Formula	Symmetry	System	observed	Theory	Remark	Result
Zr4Ti4CuAg3	I4mm	-	-	GGA-PBEsol	-	DOS within ~0.4 eV of EF 0.919 states/eV per atom
Ru3AgCu4	Cm	on the lattice of Co3AgCu4	-	HSE	-	DOS within ~0.2 eV of EF 0.503 states/eV per atom
tellurium	Pm-3m	P = 1.5 GPa	Te (P3121) at ambient pressure: volume 34.00 Å³/atom (diffraction)	PBEsol+D3(BJ)	-	cell volume per atom 29.3 A^3/atom
Ti4IrCo	P4/mmm	+1.2% shear strain between [100] and [001]	-	AM05+SOC	-	DOS within ~0.2 eV of EF 0.655 states/eV per atom
manganese diselenide	P-3m1	-	MnSe2 (P-3m1): saturation moment per atom 1.3 μB (monolayer, film, approximate, MBE-grown on GaSe-seeded GaAs)	vdW-DF-cx	-	magnetization M 0.98 μB/atom
A15 Mo3Ir	-	-	-	LDA	-	DOS within ~0.2 eV of EF 1.224 states/eV per atom
TiVNi8	Pmmm	-	-	GGA-PBEsol	-	E_form -0.18 eV atom⁻¹
Ta3Mo5	Imm2	at 4 GPa	-	GGA-PBEsol	-	cell volume per atom 15.8 A^3/atom
Au2Ga2Se3S	Fmm2	-	-	r²SCAN	-	theoretical direct band gap 1.067 eV
Sr2MgH6	P-3m1	-	-	GGA-PBEsol	-	bulk modulus B0 49 GPa
Ga5N2P2As	F222	-	-	HSE	-	theoretical band gap Eg 1.35 eV
Ba2ZrO2Se2	I4/mmm	-	-	GGA-PBEsol	doubtful: two programs disagree under PBEsol	min. optical phonon freq. at Γ (imag. as negative) -77.38 cm-1
C8H18N2O4	C2/m	P = 4 GPa	-	HSE06+D3(BJ)	-	theoretical direct band gap 6.619 eV
K3NiO2	P42/mnm	-	-	N12-SX	-	magnetization M 0.17 μB/atom
MgZnO2	I-42d	(001) plane strained biaxially by +1.5%	-	LAK	-	electron effective mass m* 0.31 mₑ
Na3Mn2AsO6	C2/m	lattice fixed to that of Na3Mn2SbO6	-	PBEsol+DMFT	-	largest paramagnetic-state d-shell local moment at long times 4.857 Bohr magnetons; maximum instantaneous local moment of a d shell 4.871 Bohr magnetons